| Formula | Symmetry | System | Functional | Remark | Result | lab value |
|---|---|---|---|---|---|---|
| Ti2C | Fd-3m | -1.5% biaxial strain in the (001) plane | DFT-r2SCAN | - | density of states within about 0.4 eV of the Fermi level 0.510 states/eV per atom; energy relative to the unstrained cell 3.571 meV/atom; mean in-plane stress, positive in tension -2.779 GPa | - |
| MgCdTi4O8 | F-43m | - | DFT-PBEsol | - | density of states within about 0.4 eV of the Fermi level 0.554 states/eV per atom; spin polarisation near the Fermi level 10.03 %; largest spin moment on one atom 0.369 μB | - |
| CoNi2B3 | Amm2 | +1% biaxial strain in the (001) plane | DFT-PBE | - | lattice constant a 9.053 Å; lattice constant b 2.960 Å; lattice constant c 7.242 Å; density 7.145 g/cm³; mean distance to the nearest neighbour 1.939 Å; shortest distance from Co to its first shell of neighbours 2.091 Å | - |
| K2HF | P4/mmm | - | DFT-HSE06 | - | calculated band gap 5.22 eV | - |
| RuCuAl4 | P4/mmm | -1.5% biaxial strain in the (110) plane | DFT-PBEsol | - | density of states within about 0.2 eV of the Fermi level 0.340 states/eV per atom; energy relative to the unstrained cell 4.888 meV/atom; mean in-plane stress, positive in tension -3.237 GPa | - |
| NbSe2 | Pa-3 | at 3 gigapascals | DFT-PBEsol | - | calculated band gap 0.00 eV | NbSe2 (2H, P63/mmc) at ambient pressure: band gap = 0 eV (a metal, no gap) |
| zinc-blende CdTe | F-43m | -1.2% uniaxial strain along [110] | DFT-r2SCAN | - | hole mass (harmonic mean over directions) 0.219 m_e; energy relative to the unstrained cell 0.720 meV/atom; uniaxial stress, positive in tension -0.484 GPa | unstrained CdTe (F-43m): hole mass = 0.72 m_e |
| AgCuN | P-6m2 | - | DFT (LDA) | - | volume 12.9 Å³ per atom | - |
| TmMnAl9 | P63/mmc | - | DFT-PBE | - | energy of formation -0.14 eV per atom | - |
| PbSi5N8 | Pm | - | AM05 | - | hole mass (harmonic mean over directions) 1.842 m_e | - |
| InAg3O2 | Cmme | - | DFT (LDA) | doubtful: it includes the strain energy of another functional's geometry | energy of formation -0.21 eV per atom | - |
| Si2GeC | P-4m2 | -1.6% uniaxial strain along [110] | DFT-PBE | - | volume 15.2 Å³ per atom | - |
| ordered W0.5Mo0.5Te2 | P-6m2 | - | rev-vdW-DF2 | - | volume 25.4 Å³ per atom | - |
| AlGa2P3 | P3m1 | on the lattice of AlGa2As3 | MACE-MPA-0 (machine-learned potential) | - | bulk modulus 48 GPa | - |
| alpha-PbO2-type SnO2 | Pbcn | biaxially strained by +2% in the (010) plane | PET-MAD-S 1.6 (machine-learned potential) | - | volume 12.1 Å³ per atom | unstrained SnO2 (P42/mnm): volume = 11.91 Å³/atom (diffraction) |
| Cr2Se3 | R-3 | - | DFT (LDA) | - | density 6.484 g/cm³; mean distance to the nearest neighbour 2.451 Å; lattice constant a 6.045 Å; lattice constant c 16.55 Å; mean distance from the Se site to its 4 nearest neighbours 2.457 Å | a = 6.25, c = 17.28 Å (diffraction); Cr2Se3 (M (monoclinic, I2/m), C2/m): density = 5.84 g/cm³ (X-ray density) |
| NiCu3 | R-3m | +1% biaxial strain in the (0001) plane | DFT-PBE | doubtful | strain normal to the (0001) plane -0.712 % | - |
| Li5Ni3As4O16 | Pm | - | PBE+U | - | lattice constant a 4.924 Å; lattice constant b 5.937 Å; lattice constant c 10.49 Å; β of the conventional cell 90.70 ° | - |
| Ca2SnO4 | Pbam | - | rigid-ion Morse (force field) | - | lowest optical phonon at the zone centre (negative if imaginary) 93.32 cm⁻¹ | - |
| FeNiO2 | C2/m | - | DFT-PBE | - | energy of formation -0.70 eV per atom | - |
| GaAlNP | Pmm2 | biaxially strained by +1% in the (001) plane | DFT-PBEsol | - | longest distance from Ga to its first shell of neighbours 2.275 Å; strain normal to the (001) plane -1.149 % | - |
| WC | P63mc | - | revPBE | doubtful: it includes the strain energy of another functional's geometry | energy of formation 0.48 eV per atom | WC (hexagonal, P-6m2): formation enthalpy = -41 kJ/mol |
| Fe4N | Pm-3m | [001] axis strained uniaxially by -0.5% | DFT-PBEsol | doubtful | mean distance to the nearest neighbour 2.000 Å; shortest distance from Fe to its first shell of neighbours 1.841 Å; longest distance from Fe to its first shell of neighbours 2.620 Å | - |
| hcp Ti | - | biaxially strained by +1% in the (0001) plane | DFT-PBE | - | volume 17.5 Å³ per atom | unstrained Ti (P63/mmc): volume = 17.66 Å³/atom (diffraction) |